Computed values

hexagonal BaAg<sub>2</sub>Si in P6<sub>3</sub>/mmc / LAK / calculated energy gap: 0.00 eV
rhombohedral NiCl<sub>3</sub> in R-3 / vdW-DF2 / calculated energy gap: 0.00 eV
monoclinic Pb<sub>2</sub>ZnO<sub>2</sub>Cl<sub>2</sub> in C2/m, same cell size and shape as Sn<sub>2</sub>ZnO<sub>2</sub>Cl<sub>2</sub> / rev-vdW-DF2 / calculated energy gap: 2.49 eV
orthorhombic Zr<sub>2</sub>MoGe<sub>2</sub>Si<sub>4</sub> in C222 / PBEsol / calculated energy gap: 0.00 eV
tetragonal RuIn<sub>2</sub> in P4/mmm / PBEsol / calculated energy gap: 0.00 eV
orthorhombic Cd<sub>3</sub>MnS<sub>3</sub>Se in Amm2, under biaxial strain of +1% in the (001) plane / PBEsol / calculated energy gap: 0.45 eV
rhombohedral Mg<sub>6</sub>SnSSe<sub>6</sub> in R3m / r2SCAN / calculated energy gap: 1.35 eV
tetragonal Ti<sub>2</sub>Co<sub>4</sub>AgIr in P4/mmm / r2SCAN / calculated energy gap: 0.00 eV
Ba2TlVO6 in R-3 / DD-r2SCANH / calculated energy gap: 2.98 eV
rhombohedral GaS in R-3m, [11-20] axis strained uniaxially by +2.4% / rev-vdW-DF2 / calculated energy gap: 1.16 eV [measured: GaS (3-layer polytype, R-3m): band gap = 2.55 eV (film, room-temperature photoluminescence)]
orthorhombic ordered MnHgS<sub>1.5</sub>Te<sub>0.5</sub> in Pmmm / HSE06 (remark: not the ground state) / calculated energy gap: 0.00 eV
SnS2 in P21/c / evGW@r2SCAN / calculated energy gap: 3.46 eV [measured: SnS2 (P-3m1): band gap = 2.28 eV (single crystal, 300 K, indirect, XPS and IPES)]